Q: What does r²SCAN give for Sc4O5(001) surface in I4/m, #87?
A: The adsorption energy of the undissociated H2 molecule with the r²SCAN meta-GGA is -0.11 eV.

Q: What does r2SCAN+U give for Ba16Mn7GaO32 in C2/m, #12?
A: The ΔHf is -2.62 eV/atom.

Task: estimate the r²SCAN result for CuSi64 in R-3m, #166.
Answer: E_surf for the lowest-energy termination of the most easily formed face 1.34 J m-2 and WF of the most easily formed facet in its most stable termination 4.83 eV

Task: estimate the RPBE result for L21 Co2ZrSn(110) surface.
Answer: E_ads(O) from RPBE -1.51 eV

Q: What does r²SCAN give for double perovskite Ba2MnMoO6 in Fm-3m?
A: The highest magnetic moment on any atom is 4.13 Bohr magnetons, the μ_0M_s is 0.00 T and the energy change from FM to the most stable non-FM ordering is -23 meV per magnetic atom.
Experimentally, it has an ordered moment of 3.87 μB (for Mn, in a non-collinear model, at 1.5 K, by neutron diffraction, on a powder).

Task: estimate the r²SCAN result for CuZnAuSiSe2S2 in P21.
Answer: mass density 5.63 g/cm3, energy above the lowest-energy combination of other phases 95 meV per atom and cohesive energy Ec 3.51 eV/atom

Q: What does PBEsol+U+V give for CuMgVO4 in Cmcm, #63 (element: V)?
A: The average Hubbard interaction ⟨U⟩ by the linear-response (LR) method is 6.58 eV, the average intersite interaction V with the ligands from linear-response theory is 1.63 eV and the d-orbital contribution to the valence band maximum from PBEsol+U+V is 81 %.

Task: estimate the r²SCAN result for V6Fe7 in R-3m, #166.
Answer: shear modulus 89 GPa and modulus of elasticity in tension 224 GPa